Computed values

ordered Cs1.5Na0.5S (P2_1/m); r2SCAN+rVV10; E_form -1.28 eV per atom
N-niobia; HSE; calculated VBM–CBM gap 3.04 eV; vs observed: Nb2O5 (amorphous): band gap 3.4 eV
BaCuScS3 (Cmcm); HSE; calculated VBM–CBM gap 1.81 eV; vs observed: band gap 2.06 eV (powder, diffuse reflection spectroscopy)
ordered InSb0.75P0.25 (Pmm2); Boltzmann equation in r2SCAN (remark: without scattering by electrons); lattice thermal conductivity anisotropy ratio κ_max/κ_min at 300 K (BTE, r2SCAN) 1.18; lowest directional κL at 300 K (r2SCAN, phonon BTE) 9.52 W/(m K); average lattice thermal conductivity at 300 K from the Boltzmann transport equation with r2SCAN 10.41 W/(m K)
AlSiTe (R-3m); r2SCAN+D4; E_form -0.30 eV per atom
VTe (vanadium monotelluride) (P4/nmm); r2SCAN+rVV10; average volume per atom 25.4 A^3/atom; vs observed: VTe (P63/mmc): volume 20.61 Å³/atom (diffraction)
Ga3Se4 (P-43m); r2SCAN+rVV10; minimum plasma frequency over polarization directions 3.58 eV; principal plasma energy ratio ħω_p,mid/ħω_p,max 1; solar absorptance of a flat surface 66 %; daylight transmittance at a film thickness of 10 nm 93 %; plasmonic figure of merit −ε′/ε″ at 633 nm 0.00; R(633 nm) 8 %
Li5AlO4 (pentalithium aluminate) (Pmmn); HSE; calculated minimum direct band gap 6.82 eV; crystal density 2.27 g/cm^3; energy relative to the most stable decomposition products -20 meV/atom; vs observed: Li5AlO4 (phase not stated): density 2.22 g/cm³
Sc4O (Cmce); r2SCAN+rVV10, for the best-conducting or the mean polarisation (remark: above a zero of ε1 at 0.48 eV that is too damped to count); lowest plasmon excitation energy (polarization-averaged or polarized along the best-conducting direction) 13.03 eV
BaU2O7 (I41/amd); r²SCAN; total magnetic moment per atom 0.00 μB per atom
pyrite-type MgSe2; r²SCAN; bulk modulus K 55 GPa
Ca4GaSn3 (Pmm2); r2SCAN+rVV10; plasma frequency along the a axis 2.00 eV; ωp (E ∥ b) 3.48 eV; plasma frequency along the c axis 1.05 eV; largest principal value of the plasma frequency tensor 3.48 eV
Dy2Se2S (Pnma); r2SCAN+rVV10 (remark: 4f moments left out); total magnetic moment per atom 0.00 μB per atom
Fe5Pt4 (I4/mmm); r²SCAN; average volume per atom 13.8 A^3/atom
SrTiN2 (P4/nmm); r2SCAN+rVV10; E_form -1.68 eV per atom
Nb4As3 (Cmcm); r2SCAN+rVV10; average volume per atom 17.4 A^3/atom; vs observed: volume 17.33 Å³/atom (diffraction)